Computed values

| Formula | Symmetry | Case | Theory | Remark | Calculated E$_{g}$,opt [eV] | measured |
|---|---|---|---|---|---|---|
| cubic CdF$_{2}$ | - | r²SCAN-relaxed geometry | r²SCAN with spin-orbit coupling, by independent particles and with the shift to HSE06's gap, where absorption reaches 1 per μm | by direct transitions alone, 0.77 eV above the indirect gap | 5.98 | band gap 8.0 eV (approximate value) |
| chalcopyrite CdGeAs2 | I-42d | on the r2SCAN+rVV10 structure | r²SCAN+rVV10 with independent particles and HSE06's gap, where absorption reaches 1 per μm | - | 0.76 | band gap 0.53 eV |
| cubic lithium zinc phosphide (LiZnP) | F$\bar{4}$3m, No. 216 | r²SCAN-relaxed geometry | r²SCAN with independent particles and HSE06's gap, where absorption reaches 1 per μm | by direct transitions alone, 0.73 eV above the indirect gap | 2.62 | band gap 2.12 eV (95 K) |
| orthorhombic SnSe | Pnma, No. 62 | structure relaxed with r2SCAN+rVV10 | G0W0 and the Wannier-Mott model, for the lowest exciton, which may be dark or indirect | estimated for the indirect exciton, with the direct one at 1.51 eV, and with the binding by the Wannier–Mott model | 1.27 | band gap 0.9 eV (orthorhombic GeS type) |
| monoclinic K$_{2}$EuGeSe$_{5}$ | P2$_{1}$/c, No. 14 | structure relaxed with r2SCAN+rVV10 | r²SCAN+rVV10 with independent particles and HSE06's gap, where absorption reaches 1 per μm | - | 1.76 | band gap 1.84 eV (monoclinic) |
| Li4GeS4 | Pnma | on the r2SCAN structure | G0W0 and the Bethe-Salpeter equation, for the lowest exciton, which may be dark or indirect | estimated for the indirect exciton, with the direct one at 4.13 eV | 4.06 | band gap 4.13 eV (orthorhombic) |
| B1 NaI | - | structure relaxed with r2SCAN+rVV10 | r²SCAN+rVV10 with independent particles and G0W0's gap, where absorption reaches 1 per μm | - | 6.24 | band gap 5.9 eV (rock salt, mostly low-temperature values) |
| NaCl-type CaTe | - | structure relaxed with r2SCAN+rVV10 | r²SCAN+rVV10 with independent particles and HSE06's gap, where absorption reaches 1 per μm | by direct transitions alone, 1.22 eV above the indirect gap | 3.51 | optical gap 4.1 eV |
| perovskite RbMnF$_{3}$ | - | structure optimized with r2SCAN+U | r²SCAN+U with independent particles and G0W0's gap, where absorption reaches 1 per μm | - | 7.83 | - |
| orthorhombic CsSc(SeO$_{3}$)$_{2}$ | Pnma, No. 62 | r²SCAN-relaxed geometry | r²SCAN with independent particles and HSE06's gap, where absorption reaches 1 per μm | - | 5.90 | optical gap 5.2 eV (298 K, UV-vis diffuse reflectance) |
| PbBiO2Cl | Cmcm | on the r2SCAN structure | G0W0 and the Wannier-Mott model, for the lowest exciton, which may be dark or indirect | with the binding by the Wannier–Mott model | 3.34 | optical gap 2.45 eV (at an unstated temperature, by diffuse reflectance, on a powder) |
| CsIO3 | R3m | on the r2SCAN structure | r²SCAN with independent particles and HSE06's gap, where absorption reaches 1 per μm | - | 4.31 | band gap 4.2 eV (powder) |
| tetragonal LaCuOSe | P4/nmm, No. 129 | r²SCAN-relaxed geometry | r²SCAN with independent particles and HSE06's gap, where absorption reaches 1 per μm | - | 2.85 | band gap 2.8 eV (ZrCuSiAs type) |
| B-type Sm$_{2}$O$_{3}$ | - | r²SCAN-relaxed geometry | G0W0 and the Bethe-Salpeter equation, for the lowest exciton, which may be dark or indirect | estimated for the indirect exciton, with the direct one at 5.38 eV; 4f levels left out | 5.24 | Sm2O3 (B-form, C2/m): optical gap 5.04 eV (film, 298 K, UV absorption edge) |
| TlCl | Pm-3m | on the r2SCAN+rVV10 structure | r²SCAN+rVV10 with independent particles and HSE06's gap, where absorption reaches 1 per μm | - | 2.75 | band gap 3.25 eV (CsCl structure, 4.2 K, indirect, X6+ to R6-) |
| cubic Si$_{3}$N$_{4}$ | - | r²SCAN-relaxed geometry | G0W0 and the Bethe-Salpeter equation, for the lowest exciton, which may be dark or indirect | - | 5.25 | band gap 4.8 eV (c (cubic)) |
| rock-salt BaO | Fm$\bar{3}$m, No. 225 | r²SCAN-relaxed geometry | r²SCAN with independent particles and G0W0's gap, where absorption reaches 1 per μm | - | 4.08 | band gap 4.0 eV (rocksalt) |
| Rb2In2(Te4O10)(TeO3)2 | P-1 | on the r2SCAN structure | r²SCAN with independent particles and HSE06's gap, where absorption reaches 1 per μm | by direct transitions alone, 0.13 eV above the indirect gap | 4.44 | - |
| orthorhombic barium samarium indium telluride (Ba$_{2}$SmInTe$_{5}$) | Cmc2$_{1}$, No. 36 | structure relaxed with r2SCAN+rVV10 | r²SCAN+rVV10 with independent particles and HSE06's gap, where absorption reaches 1 per μm | 4f levels left out | 1.50 | - |
| Cs$_{2}$AgBiCl$_{6}$ double perovskite | - | structure relaxed with r2SCAN+rVV10 | r²SCAN+rVV10 with independent particles and HSE06's gap, where absorption reaches 1 per μm | by direct transitions alone, 1.08 eV above the indirect gap | 3.83 | band gap 2.8 eV (indirect) |
| rhombohedral cobalt titanium oxide (CoTiO$_{3}$) | R$\bar{3}$, No. 148 | structure optimized with r2SCAN+U | r²SCAN+U with independent particles and HSE06's gap, where absorption reaches 1 per μm | - | 3.74 | band gap 2.25 eV |